Compound, Space group, Case, observed, Functional, Remark, Result
VCoSi, No. 62, ε_biax = -1% in the (001) plane, "VCoSi (Pnma): a = 5.941 Å (powder, Guinier X-ray diffraction, on the paper's own axes)", DFT-PBE, -, lattice constant a 5.897 Å; lattice constant b 3.516 Å; lattice constant c 6.878 Å; density 6.424 g/cm³; mean distance to the nearest neighbour 2.324 Å; shortest distance from Co to its first shell of neighbours 2.238 Å
La2Lu2Ge3, P-6m2, at 1.5 GPa, -, DFT-PBE, -, lattice constant a 4.621 Å; lattice constant c 11.68 Å; density 6.503 g/cm³; mean distance to the nearest neighbour 2.847 Å; mean distance from the Ge site to its first shell of neighbours 2.798 Å
HgZn3Se2Te2, No. 156, ε_biax = -3% in the (0001) plane, -, DFT-PBE, -, lattice constant a 4.153 Å; lattice constant c 14.49 Å; density 6.213 g/cm³; mean distance to the nearest neighbour 2.567 Å; shortest distance from Te to its first shell of neighbours 2.608 Å; longest distance from Te to its first shell of neighbours 2.796 Å
Fe2Co2Ni, No. 160, ε_biax = -3% in the (0001) plane, -, DFT-PBE, -, lattice constant a 2.434 Å; lattice constant c 31.54 Å; density 8.877 g/cm³; mean distance to the nearest neighbour 2.434 Å; shortest distance from Fe to its first shell of neighbours 2.434 Å; longest distance from Fe to its first shell of neighbours 2.602 Å
Sr2PbTiO6, No. 99, -, -, DFT-PBEsol, -, lattice constant a 3.931 Å; density 6.226 g/cm³; mean distance to the nearest neighbour 2.095 Å; shortest distance from Pb to another atom 2.100 Å
KMnF3, No. 123, -, -, DFT (r2SCAN), doubtful, lattice constant a 4.185 Å; lattice constant c 4.179 Å
HfNb7C2N6, No. 25, ε_biax = -3.6% in the (100) plane, -, DFT (r2SCAN), -, lattice constant a 4.483 Å; lattice constant b 4.259 Å; lattice constant c 8.694 Å; density 9.373 g/cm³; mean distance to the nearest neighbour 2.135 Å; shortest distance from Nb to its first shell of neighbours 2.129 Å
Sr4Mn6O18I, No. 197, -, -, PBE+U, -, lattice constant a 9.261 Å
Heusler FeCo2In, No. 225, -1% [111] uniaxial strain, unstrained FeCo2In (Fm-3m): a = 5.716 Å (diffraction), DFT-PBEsol, -, lattice constant a 5.874 Å; density 9.458 g/cm³; mean distance to the nearest neighbour 2.517 Å; shortest distance from In to its first shell of neighbours 2.532 Å; longest distance from In to its first shell of neighbours 2.547 Å; mean transverse strain 0.273 %
3C-SiC, No. 216, -, "a = 4.36 Å (3C, 300 K), density 3.21 g/cm³ (β, cubic, theoretical)", DFT-PBE, -, lattice constant a 4.379 Å; density 3.171 g/cm³; mean distance to the nearest neighbour 1.896 Å; shortest distance from Si to its first shell of neighbours 1.896 Å; longest distance from Si to its first shell of neighbours 1.896 Å
Bi2TeI, No. 166, ε_biax = +1.5% in the (0001) plane, unstrained Bi2TeI (R-3m): a = 4.38 Å (XRD), PBE+D3(BJ), -, lattice constant a 4.461 Å; lattice constant c 51.53 Å; density 7.544 g/cm³; mean distance to the nearest neighbour 3.119 Å; shortest distance from I to its first shell of neighbours 3.288 Å; longest distance from I to its first shell of neighbours 3.288 Å
ordered Cd0.5Zn0.5Te, No. 8, ε_biax = -3% in the (001) plane, -, DFT (r2SCAN), -, lattice constant a 16.07 Å; lattice constant b 4.324 Å; lattice constant c 7.873 Å; density 5.836 g/cm³; mean distance to the nearest neighbour 2.677 Å; shortest distance from Cd to its first shell of neighbours 2.780 Å